Simulation summary

SrMg2N2 (P-3m1, trigonal), -1% equibiaxial strain in (0001) / r2SCAN / volume 14.1 A^3/atom
MoVAl6 (P4/mmm) / r²SCAN-L / average DOS within approximately ±0.2 eV of the Fermi level 0.489 states/eV per atom
BaIr (R-3m, rhombohedral), P = 2 GPa / PBEsol / average DOS within approximately ±0.2 eV of the Fermi level 1.224 states/eV per atom / average electron speed at the Fermi level 2.590 10⁵ m/s / highest spin magnetic moment among all atomic sites 0.099 Bohr magnetons
Na2LiMoF6 (Fm-3m, cubic) / AM05 / lowest ω_opt(Γ) (< 0 if imaginary) -122.8 1/cm
Na4BaAs2 (R-3m, rhombohedral) / B3PW91 / volume 27.3 A^3/atom
Sr2TaNO3 (Cmcm, orthorhombic), -2.4% equibiaxial strain in (010) / PBEsol / volume 14.1 A^3/atom
Si2SnGe (Cc), +2% uniaxial strain along [001], other dimensions held / GFN1-xTB (tight binding) / lowest ω_opt(Γ) (< 0 if imaginary) 50.17 1/cm
LaPd4Zn (Cmmm, orthorhombic), -3% equibiaxial strain in (100) / TM / volume 17.3 A^3/atom
Rb2HfBr6 (I4/m, tetragonal) / LDA / computed band gap 3.02 eV
TiY3N4 (Pm, monoclinic) / PET-OMAD-S (machine-learned potential) / bulk modulus 138 GPa
BiSbV2O8 (P2, monoclinic) / SevenNet-0+D3(BJ) (machine-learned potential) / modulus of rigidity (Hill average) 16.89 GPa / Young's modulus E in the Hill approximation 40.97 GPa / ω_max(Γ) of the simulation cell 829.9 1/cm / E_mix (ref. BiVO4 and SbVO4, both C2) 2.358 meV/atom / ν (Hill average) 0.213 / polycrystalline longitudinal sound velocity 3.034 km s⁻¹
ordered CdSnS1.5Se0.5 (R3m, rhombohedral), cell parameters taken from Pb2Sn2S3Se / PET-OMAD-S (machine-learned potential) (remark: without LO-TO splitting) / highest optical phonon frequency at Γ 218 1/cm
SrCO3 (R3m) / PBEsol (remark: without LO-TO splitting) / highest optical phonon frequency at Γ 1426 1/cm [expt.: SrCO3 (Pnma): highest zone-centre phonon 1546 cm⁻¹ (298 K, Raman spectroscopy)]
Cu2Co (P-3m1) / HSE06 (remark: doubtful) / volume 12.4 A^3/atom
ordered Mg0.5Cd0.5O (R3m, rhombohedral), +1.2% equibiaxial strain in (0001) / r2SCAN / volume 14.2 A^3/atom
GeSn9 (R3m), +3% biaxial strain in the (0001) plane / GFN1-xTB (tight binding) / lowest ω_opt(Γ) (< 0 if imaginary) 23.54 1/cm